Simulation summary

When Sr3Zr2RuO9 (#123) is calculated with MACE-MPA-0 (machine-learned potential), the bulk modulus is 154 GPa.
When NiPdGeSi (#6) is calculated with PET-OMat-S (machine-learned potential), the bulk modulus is 138 GPa.
We ran MACE-MPA-0 (machine-learned potential) on HfZrNb2O8 (#12) and found that its bulk modulus is 203 GPa.
Experimentally, PbTiO3 (tetragonal perovskite, P4mm) has a bulk modulus of 85.7 GPa (X-ray diffraction). When cubic PbTiO3 (Pm-3m) (started as Pmmm) is calculated with MACE-MPA-0 (machine-learned potential), the bulk modulus is 176 GPa.
We ran optB88-vdW on ScSbSe2Te (#160) and found that its bulk modulus is 36 GPa.
When ScSb (Fm-3m) is measured, the bulk modulus is 58 GPa. When NaCl-type scandium monoantimonide is calculated with MACE-MPA-0 (machine-learned potential), the bulk modulus is 66 GPa.
We ran PBE on CdHgSeTe (#156) and found that its bulk modulus is 38 GPa.
In the lab, WB2 (P63/mmc) shows a bulk modulus of 349 GPa (powder, ultrasonic). When AlB2-type tungsten diboride is calculated with r²SCAN, the bulk modulus is 336 GPa.
Experimentally, HgTe (F-43m) has a bulk modulus of 42.3 GPa. We ran PBEsol on cubic mercury(II) telluride (#216) and found that its bulk modulus is 42 GPa.
We ran PBE on MnPdPtCo (#99) and found that its bulk modulus is 134 GPa.
As measured, unstrained BaTiO3 (P4mm) has a bulk modulus of 174 GPa. We ran SevenNet-0 (machine-learned potential) on barium metatitanate (#221) (at the lattice parameters of BaPbO3) and found that its bulk modulus is 65 GPa.
When VAlB4 (#47) is calculated with PBE, the bulk modulus is 239 GPa.
Experiment gives NbN (hexagonal epsilon-NbN, P63/mmc) a bulk modulus of 373.3 GPa (ceramic, 300 K, ultrasonic interferometry). When zinc-blende NbN (F-43m) is calculated with LDA, the bulk modulus is 256 GPa.
Experiment gives Pt (Fm-3m) a bulk modulus of 282.7 GPa (298 K). When platinum (#225) is calculated with PBEsol, the bulk modulus is 290 GPa.
As measured, CdTe (F-43m) has a bulk modulus of 42 GPa (cubic ZnS type, mean cation polyhedral modulus, equals crystal's by symmetry). When zinc-blende CdTe (F-43m) is calculated with LDA, the bulk modulus is 45 GPa.
We ran PET-MAD-S 1.6 (machine-learned potential) on Y2ScAlN4 (#160) and found that its bulk modulus is 175 GPa.
When In2PAs (#115) is calculated with GFN1-xTB (tight binding), the bulk modulus is 60 GPa.
We ran PET-OMat-S (machine-learned potential) on GaY5N6 (P-6m2) and found that its bulk modulus is 127 GPa.
We ran PBEsol on LuScSi2O7 (C2) and found that its bulk modulus is 160 GPa.
We ran r²SCAN on L12 Fe3Ge and found that its bulk modulus is 161 GPa.
In the lab, InN (P63mc) shows a bulk modulus of 140 GPa (wurtzite, 300 K, adiabatic, derived from measured elastic constants). When wurtzite indium mononitride (#186) is calculated with PET-OMat-S+D3(BJ) (machine-learned potential), the bulk modulus is 128 GPa.
When Ta3Mn3Sn2 (#187) is calculated with MACE-MPA-0 (machine-learned potential), the bulk modulus is 107 GPa.
We ran SevenNet-l3i5 (machine-learned potential) on Hf3Zr3O2 (C2) and found that its bulk modulus is 136 GPa.
When barium aluminum tantalate (#225) (initialized in the R-3 phase) is calculated with PBEsol, the bulk modulus is 176 GPa.